half-Heusler YbNiSb: theory against experiment

Lattice constant a
- calculated, PBEsol: 6.261 Å
- experiment: 6.238 Å (diffraction)

Volume
- calculated, PET-OMat-S (machine-learned potential): 20.59 Å³/atom
- calculated, r2SCAN+rVV10: 20.68 Å³/atom
- calculated, SevenNet-l3i5 (machine-learned potential): 21.62 Å³/atom
- calculated, r2SCAN: 21 Å³/atom
- calculated, PBEsol: 20.46 Å³/atom
- experiment: 20.23 Å³/atom (diffraction)